Computed values

## SnSi3 [P-4m2], at 1 GPa
DFT-PBEsol results
volume: 22.9 Å³ per atom

## Ca2Cu2NAs [P-6m2]
DFT-r2SCAN results
density: 4.882 g/cm³
mean distance to the nearest neighbour: 2.450 Å
lattice constant a: 3.913 Å
lattice constant c: 7.598 Å
mean distance from the N site to its 3 nearest neighbours: 2.259 Å

## Ga4N3As [P3m1], ε_biax = +3% in the (10-10) plane, all other strains zero
MS-PBEl results
density of states within about 0.2 eV of the Fermi level: 0.096 states/eV per atom

## Mg2HfZr7Zn2 [I4mm], ε = +3% along [001], all other strain components zero
MACE-MPA-0 (machine-learned potential) results
energy relative to the unstrained cell: 4.557 meV/atom
uniaxial stress, positive in tension: 2.227 GPa

## WV2 [Fd-3m], same cell size and shape as TaV2
DFT-PBEsol results
density of states within about 0.2 eV of the Fermi level: 0.557 states/eV per atom

## TaRhCoZn [I-4m2], under 10 GPa
MACE-MPA-0 (machine-learned potential) results
remark: without LO-TO splitting
top optical phonon: 242 cm⁻¹

## HgPb2Sn3Te6 [C2/m]
DFT (LDA) results
remark: doubtful: it includes the strain energy of another functional's geometry
energy of formation: -0.23 eV per atom

## CsNa2SbSe3S [Cm]
PET-OMat-S (machine-learned potential) results
volume: 34.1 Å³ per atom

## HfZrRu2Sb2 [P-4m2], -1.2% strain applied along the [110] axis
DFT-HSE06 results
density of states within about 0.2 eV of the Fermi level: 1.012 states/eV per atom
energy relative to the unstrained cell: 1.491 meV/atom
uniaxial stress, positive in tension: -1.969 GPa

## Mg2AlNbO6 [R3]
MACE-MPA-0 (machine-learned potential) results
shear modulus (Hill average): 84.98 GPa
Young's modulus (Hill average): 218.4 GPa
elastic constant C11: 313.6 GPa
elastic constant C12: 122.9 GPa
elastic constant C13: 95.30 GPa
elastic constant C33: 275.9 GPa

## MgZn2S3 [I-4m2], +1.5% shear deformation between [001] and [110]
evGW0@r2SCAN results
computed band gap: 4.14 eV

## PtGaSi [F-43m]
PET-MAD-S 1.6 (machine-learned potential) results
energy of formation: -0.54 eV per atom

## TaTi3Sb2P2 [P3m1]
PET-OMat-S (machine-learned potential) results
energy of formation: -0.76 eV per atom

## Y2SbSe [R-3m], same cell size and shape as Sc2SbSe
DFT-PBEsol results
mean distance to the nearest neighbour: 2.770 Å
mean distance from the Y site to its 6 nearest neighbours: 2.801 Å

## zinc-blende aluminum nitride, -3% strain applied along the [110] axis
r2SCAN+rVV10 results
volume: 10.2 Å³ per atom
expt.: unstrained AlN (P63mc): volume = 10.43 Å³/atom (diffraction)

## RuCuGa2 [P4/mmm]
DFT-PBEsol results
remark: doubtful
mean Fermi velocity: 5.474 10⁵ m/s

## NaCd2AlS4 [I-42m]
PET-OMat-S+D3(BJ) (machine-learned potential) results
shear modulus (Hill average): 13.35 GPa
Young's modulus (Hill average): 36.68 GPa
elastic constant C11: 76.63 GPa
elastic constant C12: 46.38 GPa
elastic constant C13: 45.95 GPa
elastic constant C33: 44.47 GPa

## ilmenite-type zinc metasilicate, under 5 GPa
DFT-HSE06 results
computed smallest direct gap: 6.453 eV

## Ba3In2As3P [C2], at 3 GPa
PET-OMat-S (machine-learned potential) results
lowest optical phonon at the zone centre (negative if imaginary): 43.30 cm⁻¹

## In2Al2As3Sb [Amm2]
DFT (LDA) results
computed band gap: 0.00 eV

## CaMgPd2Ga2 [P-3m1]
DFT-PBEsol results
volume: 18.6 Å³ per atom

## Na2LiTaS4 [P-42m]
DFT-r2SCAN results
static permittivity: 3.3

## Sr2AlVO6 [Fm-3m]
DFT-PBEsol results
remark: doubtful
hole mass (harmonic mean over directions): 1.068 m_e

## Ba2SCl2 [P-3m1]
DFT (LDA) results
volume: 30.5 Å³ per atom

## GeCd2Zn3O6 [R3]
DFT-r2SCAN results
volume: 13.5 Å³ per atom

## MgHg6Te7 [R3m], -0.8% uniaxial strain along [0001]
HISS results
volume: 34.3 Å³ per atom

## SnAs3 [Pmm2]
DFT-HSE06 results
volume: 22.9 Å³ per atom

## Li3AgSn2O6 [P2_1]
DFT-HSE06 results
computed band gap: 1.85 eV

## Nb4InC2P [P-6m2]
DFT-r2SCAN results
computed band gap: 0.00 eV

## Sr2NF [Fd-3m]
DFT-r2SCAN results
volume: 18.8 Å³ per atom

## Ti4ZnInN2 [P-6m2]
PET-MAD-S 1.6 (machine-learned potential) results
volume: 13.6 Å³ per atom

## Hg5Se4Te [R3m]
PET-OMat-S (machine-learned potential) results
remark: without LO-TO splitting
top optical phonon: 160 cm⁻¹